First-principles data

BaB6 (space group Pm-3m) by LDA => isotropic shear modulus 141 GPa, isotropic Young's modulus 326 GPa, isotropic Poisson's ratio 0.158, elastic constant C11 416 GPa, elastic constant C12 30.7 GPa, elastic constant C13 30.7 GPa; vs measured: Young's modulus = 385 GPa (298 K)
half-Heusler TiNiSn by AM05 => isotropic shear modulus 75.2 GPa, isotropic Young's modulus 191 GPa, isotropic Poisson's ratio 0.271, elastic constant C11 247 GPa, elastic constant C12 85.4 GPa, elastic constant C13 85.4 GPa; vs measured: shear modulus = 67.5 GPa (half-Heusler, isotropic polycrystal, printed as c44, RUS), Young's modulus = 171.6 GPa (half-Heusler, polycrystal, hot-pressed, RUS), Poisson's ratio = 0.271 (half-Heusler, polycrystal, hot-pressed)
O'3-NaNiO2 (space group C2/m) by rVV10 => isotropic shear modulus 67.0 GPa, isotropic Young's modulus 169 GPa, isotropic Poisson's ratio 0.259, elastic constant C11 173 GPa, elastic constant C12 89.6 GPa, elastic constant C13 59.8 GPa
Al2SiO4(OH)2 (space group Pnma) by BLYP => isotropic shear modulus 94.6 GPa, isotropic Young's modulus 232 GPa, isotropic Poisson's ratio 0.224, elastic constant C11 312 GPa, elastic constant C12 73.7 GPa, elastic constant C13 106 GPa
Co3Al2Si3O12 (space group Ia-3d) by rVV10 => isotropic shear modulus 84.2 GPa, isotropic Young's modulus 217 GPa, isotropic Poisson's ratio 0.288, elastic constant C11 288 GPa, elastic constant C12 111 GPa, elastic constant C13 111 GPa
Ca(OH)2 (space group P-3m1) by r²SCAN+D4 => isotropic shear modulus 24.2 GPa, isotropic Young's modulus 60.6 GPa, isotropic Poisson's ratio 0.252, elastic constant C11 112 GPa, elastic constant C12 35.9 GPa, elastic constant C13 14.2 GPa; vs measured: shear modulus = 20.9 GPa (single crystal, Brillouin scattering), Young's modulus = 38 GPa, Poisson's ratio = 0.305, C11 = 102.8 GPa (single crystal, Brillouin scattering), C12 = 32 GPa (portlandite, single crystal, Brillouin spectroscopy), C13 = 8.9 GPa (single crystal, Brillouin scattering)
zincblende InP by BLYP => isotropic shear modulus 29.9 GPa, isotropic Young's modulus 74.6 GPa, isotropic Poisson's ratio 0.246, elastic constant C11 76.0 GPa, elastic constant C12 35.4 GPa, elastic constant C13 35.4 GPa; vs measured: shear modulus = 34 GPa, Young's modulus = 95 GPa (polycrystal), Poisson's ratio = 0.36, C11 = 102.2 GPa (single crystal, 298 K), C12 = 57.6 GPa (cubic ZnS structure)
rocksalt EuTe (space group Fm-3m) by PBEsol => isotropic shear modulus 26.4 GPa, isotropic Young's modulus 64.6 GPa, isotropic Poisson's ratio 0.224, elastic constant C11 109 GPa, elastic constant C12 3.8 GPa, elastic constant C13 3.8 GPa; vs measured: C11 = 93.6 GPa (77.6 K), C12 = 6.7 GPa (single crystal, 77.6 K, ultrasonic velocities)
rocksalt YbSe by r²SCAN+D4 => isotropic shear modulus 45.2 GPa, isotropic Young's modulus 108 GPa, isotropic Poisson's ratio 0.190, elastic constant C11 154 GPa, elastic constant C12 9.9 GPa, elastic constant C13 9.9 GPa
ZrB12 (space group Fm-3m) by vdW-DF-cx => isotropic shear modulus 203 GPa, isotropic Young's modulus 472 GPa, isotropic Poisson's ratio 0.162, elastic constant C11 430 GPa, elastic constant C12 134 GPa, elastic constant C13 134 GPa; vs measured: C11 = 443 GPa (low-temperature measurement), C12 = 129 GPa (low-temperature measurement)
L12 Ni3Al by revPBE+D3 => isotropic shear modulus 104 GPa, isotropic Young's modulus 268 GPa, isotropic Poisson's ratio 0.284, elastic constant C11 279 GPa, elastic constant C12 170 GPa, elastic constant C13 170 GPa; vs measured: shear modulus = 77 GPa (γ', polycrystalline average), Young's modulus = 203.1 GPa (L1_2), Poisson's ratio = 0.308 (γ', polycrystalline average), C11 = 223 GPa (single crystal, 300 K), C12 = 149 GPa (L1_2, extrapolated to 0 K)
B2 CuZn by revPBE => isotropic shear modulus 31.1 GPa, isotropic Young's modulus 85.0 GPa, isotropic Poisson's ratio 0.366, elastic constant C11 112 GPa, elastic constant C12 102 GPa, elastic constant C13 102 GPa; vs measured: shear modulus = 36.9 GPa (298 K, Hill average of single-crystal elastic constants, ultrasonic), Poisson's ratio = 0.356 (298 K, adiabatic, Hill average of single-crystal elastic constants, ultrasonic), C11 = 140 GPa (0 K, ultrasonic pulse-echo down to 4.2 K), C12 = 109.7 GPa (298 K, adiabatic); CuZn (bcc): Young's modulus = 98.067 GPa (polycrystal)